DFT results

compound & symmetry & system & theory & remark & result & experimental value \\
\hline
hafnium iron nickel silicide HfFeNiSi2 & I-4m2, tetragonal & uniaxial [001] strain of -0.8% & HSE06 & without LO-TO splitting & highest zone-center phonon 546 cm⁻¹ & - \\
ordered PtNiGe0.5Si0.5 & P4mm, tetragonal & - & optB88-vdW & - & density of states within about 0.4 eV of the Fermi level 0.206 states/eV per atom & - \\
Cs3RbI4 & Cmmm & - & PBEsol & - & volume 53.9 Å³ per atom & - \\
scheelite-type strontium molybdate(VI) & - & (100) biaxial strain, ε = +3% & r2SCAN & without LO-TO splitting & highest zone-center phonon 898 cm⁻¹ & unstrained SrMoO4 (I41/a): highest zone-centre phonon = 887 cm⁻¹ (powder, Raman) \\
V-Ni-Bi compound VNi6Bi & P4/mmm, tetragonal & (001) biaxial strain, ε = -1% & N12 & doubtful: the average over energy may be far from the value at the Fermi level itself, and can even change the other way & density of states within about 0.2 eV of the Fermi level 0.795 states/eV per atom & - \\
In3GaSe2S2 & R3m & - & PBEsol+D3 & - & formation energy -0.61 eV per atom & - \\
ordered Cd0.4Hg0.2Zn0.4S & R3m, rhombohedral & - & PET-OMAD-S+D3(BJ) (machine-learned potential) & - & volume 21.9 Å³ per atom & - \\
Cs2SnBrCl3I2 & Fmm2, orthorhombic & (100) biaxial strain, ε = +3% & r²SCAN+D3(BJ) & without LO-TO splitting & highest zone-center phonon 277 cm⁻¹ & - \\